Simulation summary

| formula | symmetry | case | functional | result | experimental value |
|---|---|---|---|---|---|
| ZnGa5O8 | F-43m | - | DFT-r2SCAN | minimum plasma energy over polarizations 2.99 eV; Ep,mid/Ep,max of the three principal plasma energies 1; integrated solar absorptance A_sol of an optically flat surface 72 %; T_vis (daylight, 10 nm thick film) 94 %; plasmonic figure of merit −ε′/ε″ at 633 nm 0.00; reflectance at 633 nm 11 % | - |
| Ni2Mo3O8 | P63mc | - | r2SCAN+U | mass density 6.23 g/cm3; E_hull (compound itself excluded from the hull) 127 meV/atom | - |
| CaWO4 | I41/a | - | DFT-r2SCAN | κL along the highest-κ direction at room temperature (r2SCAN, BTE) 2.92 W/m-K | - |
| BiAsTeSe2 | R3m | - | r2SCAN+rVV10 | shear modulus 22 GPa; E 55 GPa | - |
| HfTi4N4 | I4/m | - | DFT-r2SCAN | ħω_p (r²SCAN) 4.16 eV; electrical resistivity of a square nanowire 8 nm wide at room temperature (r2SCAN) 49.6 uOhm cm; Ziman resistivity ρe-ph at T = 77 K (r²SCAN) 3.23 uOhm cm; r2SCAN Drude scattering time τ at room temperature 6.9 fs; temperature coefficient of the phonon-limited resistivity at room temperature in r2SCAN 0.449 % per K; r2SCAN electrical resistivity anisotropy ratio (max/min) 1.15 | - |
| tetragonal O1 Te1 Zr1 | P4/nmm | - | r2SCAN+rVV10 | shear modulus 38 GPa; E 92 GPa | - |
| Ag2Ga2Te3S | C2 | (11-1) surface | DFT-r2SCAN | surface energy 0.30 J m⁻² | - |
| tetragonal B1 Cl4 Cu1 | P-42c | - | DFT-r2SCAN | ε∞ (r2SCAN) 3.24 | - |
| CsSbSe2 | P21/c | - | DFT-r2SCAN | calculated Kane energy at the minimum direct band gap 0.00 eV | - |
| Li2CdSnSe4 | Pmn21 | - | DFT-HSE06 | calculated lowest direct bandgap 2.31 eV | Li2CdSnSe4 (Pna21): band gap 2.2 eV (powder, diffuse reflectance) |
| orthorhombic Ga1 S3 Sc1 | Cmc2₁ | temperature: 900, carriers: electrons, doping: 19 | AMSET, without screening, in r2SCAN with spin-orbit coupling | μn at 900 K from AMSET 4 cm2/V·s; Seebeck coefficient calculated with AMSET at 900 K and an electron concentration of 10¹⁹ cm⁻³ -502 uV/K; AMSET-calculated power factor (PF) at 900 K, maximised over electron concentration 8.1 μW/(cm K²) | - |
| BeAl2SiN4 | Pmn21 | temperature: 300 | DFT-r2SCAN | lattice thermal conductivity along the c axis at room temperature (BTE, r2SCAN) 97.49 W/m-K | - |
| tetragonal Ag1 Cu2 Sb1 Te4 | I-42m | - | HSEsol | E_f -0.12 eV atom⁻¹ | - |
| hexagonal F1 La1 Se1 | P6₃/mmc | - | DFT-r2SCAN | κL along the highest-κ direction at room temperature (r2SCAN, BTE) 5.31 W/m-K | - |
| Ba2Rh12Sb7 | P-6 | - | DFT-r2SCAN | magnetic moment 0.00 μ_B/atom | - |
| triclinic Fe13 O15 | P-1 | - | r2SCAN+U | compression modulus 154 GPa | - |